- Sr2YCu2GaO7 (space group Ima2): r2SCAN mean atomic volume 13 A^3/atom [measured: volume = 12.97 Å³/atom (diffraction)]
- Mn6Co5Ge (space group #65): r2SCAN mean atomic volume 12 A^3/atom
- MgGa2SnN4 (space group I-42m): AFQMC on cohesion (with the RPA's size correction) AFQMC cohesive energy 4.335 eV per atom, correlation share of E_coh 49 %
- 6R-calcium digermanide: r2SCAN total magnetic moment per atom 0.0 Bohr magnetons per atom
- GaAlAsP (space group Cc): r2SCAN total magnetic moment per atom 0.0 Bohr magnetons per atom
- AgCoPO4 (space group #2): r2SCAN+U+rVV10 largest atomic magnetic moment 2.61 μB, μ_0M_s 0.00 T, E(lowest non-FM order) − E(FM) -4 meV per magnetic atom
- δ′-strontium metasilicate (space group #14): HSE06 calculated smallest direct gap 6.53 eV, calculated Eg^SOC 6.51 eV
- NiGeO3 (space group R-3): r2SCAN+U+rVV10 mean atomic volume 10 A^3/atom
- KAg2Cl3 (space group P-3m1): r2SCAN+rVV10 D_calc 4.29 g cm⁻³, energy relative to competing phases 24 meV atom⁻¹, cohesive energy 3.05 eV per atom
- Zr2TcRh (space group #225): r2SCAN total magnetic moment per atom 0.0 Bohr magnetons per atom
- KTi12Se16 (space group #2): r2SCAN total magnetic moment per atom 0.0 Bohr magnetons per atom
- Ba3NiSb2O9(10-12) slab (space group #164): r2SCAN E_surf 0.9 J/m2
- quadruple perovskite SrCu3Fe4O12(310) slab (space group #204): r2SCAN E_surf 1.2 J/m2
- Ni3Zn22 (space group #12): r2SCAN incompressibility 109 GPa
- Ag2HgSnSe2S2 (space group #7): r2SCAN+rVV10 total magnetic moment per atom 0.0 Bohr magnetons per atom
- Fe5GeB2(001) slab (space group #140): r2SCAN E_surf 1.8 J/m2
- Li3AlH6 (space group R-3): r2SCAN D_calc 1.03 g cm⁻³, energy relative to competing phases -16 meV atom⁻¹, cohesive energy 2.57 eV per atom [measured: density = 1.02 g/cm³]
- C6H4P4N2F8 (space group #2): r2SCAN+D4 total magnetic moment per atom 0.0 Bohr magnetons per atom
- Ti4SiN3 (space group #194): r2SCAN incompressibility 232 GPa
- calcium hydride bromide (space group #129): HSE06 calculated band-gap energy 5.2 eV
- Ta2Cr2C3 (space group #166), spin-restricted: r2SCAN mean atomic volume 11 A^3/atom
- SrCaAl4O8 (space group #4): HSE06 calculated smallest direct gap 6.06 eV
- Mg4O3(OH)2 (space group #164): r2SCAN+rVV10 ΔEf -2.5 eV per atom
- BaPd2In(101) slab (space group #62): LDA E_surf 0.7 J/m2